DFT results

We ran HSE06@PBE on the (110) facet of B3 aluminium arsenide (18.2 Å thick) and found that its calculated min. direct gap is 2.239 eV. In the lab, bulk AlAs (zincblende, F-43m) shows a smallest direct gap of 3.03 eV (300 K, excitonic gap, high impurity content, photoluminescence). When a 2D slab of In₆Se₃Te₂S [Cm] (2-layer) is calculated with PBE+D3(BJ), the calculated min. direct gap is 1.069 eV. When the (101̄0) facet of wurtzite zinc monosulfide (6.5 Å thick) is calculated with HSE, the calculated min. direct gap is 3.682 eV. Experimentally, bulk ZnS (2H, P63mc) has a band gap of 3.91 eV (2 K, gap at Gamma). When a sheet of Sb2SeTe2 [R3m] (1 layer) is calculated with HSE06@PBE, the calculated min. direct gap is 1.210 eV. When bulk Sb2SeTe2 (alloy, R-3m) is measured, the band gap is 0.24 eV (300 K, infrared transmission). We ran DFT-LDA on a sheet of InS [P63/mmc] (2 layers) and found that its calculated min. direct gap is 1.255 eV. As measured, bulk InS (orthorhombic, Pnnm) has a smallest direct gap of 2.58 eV (single crystal, 10 K, optical absorption). When the (112̄0) facet of ordered Ca₀.₅Ba₀.₅S [R3̄m] (8.5 Å thick) is calculated with HSE06@PBE, the calculated min. direct gap is 3.324 eV. When yttrium sesquioxide [P4̄2₁c] is calculated with GGA-PBEsol, the calculated min. direct gap is 3.457 eV. When Y2O3 (Ia-3) is measured, the band gap is 5.6 eV (approximate). We ran r2SCAN+D4 on a sheet of Sb4S3SeTe2 [Pm] (1 layer) and found that its calculated min. direct gap is 1.160 eV. We ran HSE06@PBE on the (010) facet of indium gallium sulfide (InGaS₃) [Cc] (13.3 Å thick) and found that its calculated min. direct gap is 2.576 eV. In the lab, bulk InGaS3 (P61) shows a band gap of 2.73 eV (imaging spectroscopic ellipsometry). We ran HSE06@PBE on ordered KCl₀.₅Br₀.₅ [R3̄m] and found that its calculated min. direct gap is 5.777 eV. When ordered GaSe₀.₂₅S₀.₇₅ [Cm] is calculated with HSE03, the calculated min. direct gap is 2.127 eV. We ran r²SCAN on the (001) facet of cadmium monoantimonide [Pbca] (8.5 Å thick) and found that its calculated min. direct gap is 1.059 eV. We ran GGA-PBE on α-PbO2-type germanium(IV) oxide [Pbcn] and found that its calculated min. direct gap is 1.544 eV. In experiments on GeO2 (rutile, P42/mnm), the band gap is 4.68 eV. We ran HSE on a 2D slab of BiSb₃Te₆ [Cm] (2-layer) and found that its calculated min. direct gap is 0.692 eV. Experiment gives bulk BiSb3Te6 (alloy, R-3m) a band gap of 0.17 eV (FTIR absorption edge). When a 2D slab of CdI2-type platinic oxide (4-layer) is calculated with GGA-PBEsol, the calculated min. direct gap is 1.935 eV. We ran GGA-PBEsol on the (112̄0) facet of CuInSSe [P3m1] (6.0 Å thick) and found that its calculated min. direct gap is 0.750 eV. Experimentally, bulk CuInSSe (alloy, I-42d) has a band gap of 1.2 eV.